Computed values

crystal  space group  system  theory  remark  result  experiment
ScYPt2  P4/mmm  -  PET-MAD-S 1.6 (machine-learned potential)  -  formation energy from the elements -1.30 eV per atom  -
Pb3CdS2Se2  R3m  -  HSE06  -  wavenumber of the lowest-lying optical phonon at the Brillouin zone centre (negative if imaginary) 35.74 cm^-1  -
Ga3Al4N7  R3m  -  OFR2  -  harmonic mean of the directional hole effective masses 0.654 m₀  -
BaCdPt2In  F222  -  HSEsol  without LO-TO splitting  maximum zone-center phonon frequency (no LO-TO splitting) 148 cm^-1  -
HfZrZn2  P4mm  -  LAK  -  atomic volume 19.3 Å³/atom  -
In5PBi2Sb2  R3m  -  PBEsol  -  formation energy from the elements 0.00 eV per atom  -
PdRh2Pt  I-4m2  -  SevenNet-l3i5 (machine-learned potential)  -  formation energy from the elements 0.00 eV per atom  -
MgTaRu2  Fm-3m  -  PET-OMAD-S (machine-learned potential)  without LO-TO splitting  maximum zone-center phonon frequency (no LO-TO splitting) 328 cm^-1  -
LiBaAlSb2  I-4m2  -  SOGGA11  -  formation energy from the elements -0.87 eV per atom  -
delafossite ScCuO2  R-3m  -  HSE06  -  calculated smallest valence-to-conduction band gap at the same k-point 3.687 eV  optical gap 3.88 eV (3-layer polytype, powder, UV-vis absorption spectra)
ErAu5  F-43m  -  PBEsol+SOC  -  mean density of states in a window of roughly ±0.2 eV centred on E_F 1.501 states/eV per atom; maximum atom-resolved spin moment 2.306 μ_B; largest magnitude of the atomic orbital moment μ_L 3.443 μ_B  -
InGaS2Se  Cm  (001) plane strained biaxially by +2.25%  r2SCAN  -  wavenumber of the lowest-lying optical phonon at the Brillouin zone centre (negative if imaginary) 37.39 cm^-1  -